scandium orthoaluminate perovskite (001), film thickness 4.9 Å / PBEsol / computed E_gap 3.40 eV
ordered Hf0.5Ti0.5O2 (110) (space group #26), film thickness 10.7 Å / LDA+U / computed E_gap 3.43 eV [experiment: Hf0.5Ti0.5O2 (orthorhombic, Pbcn): optical gap 3.42 eV (nanostructure, nanocrystalline sputtered film, allowed indirect transition, optical transmission)]
Pd-Ir compound PdIr (space group #166) / PBE / computed E_gap 0.00 eV
HfZrNbN3 (hafnium zirconium niobium nitride) (space group #156), (11-20)-oriented surface, film thickness 4.8 Å / r2SCAN / computed E_gap 0.00 eV
In2GaPAs2 (100) (space group #44), film thickness 6.3 Å / PW91 / computed E_gap 0.54 eV
H2YGaO4 (space group #6) / PBE / computed E_gap 3.14 eV
IrPtO4 (iridium platinum oxide) (space group #65) / SCAN / computed E_gap 0.00 eV
ordered Cd0.5Zn0.5Se (11-20) (space group #156), film thickness 8.3 Å / HSE06@PBE / computed E_gap 2.66 eV [experiment: bulk Cd0.5Zn0.5Se (alloy, F-43m): band gap 2.1 eV (experimental value quoted from Adachi's 2009 compilation)]
ordered Sn0.5Ge0.5 (space group #194) / PBE+D3 / computed E_gap 0.00 eV
Au (space group Im-3m), (111) surface, 3.7 Å film / PBE / computed E_gap 0.00 eV [experiment: bulk Au (Fm-3m): band gap 0 eV (a metal, no gap)]
NbOSe (space group #186) / r2SCAN / computed E_gap 0.00 eV
Au3In3Sb2 (gold indium antimonide) (space group #25) / PBE / computed E_gap 0.00 eV
InAl2As3 (indium aluminum arsenide) (space group #119) / PBEsol / computed E_gap 0.99 eV
zinc tin antimonide (110) (space group #122), film thickness 4.4 Å / HSEsol / computed E_gap 0.99 eV [experiment: bulk ZnSnSb2 (chalcopyrite, I-42d): band gap 0.4 eV]
Pb2SnO3 (lead tin oxide) (space group #11), two-dimensional crystal, layer count 2 / rev-vdW-DF2 / computed E_gap 1.38 eV
NiRu3Si8 (nickel ruthenium silicide) (space group #221) / PBE+rVV10L / computed E_gap 0.00 eV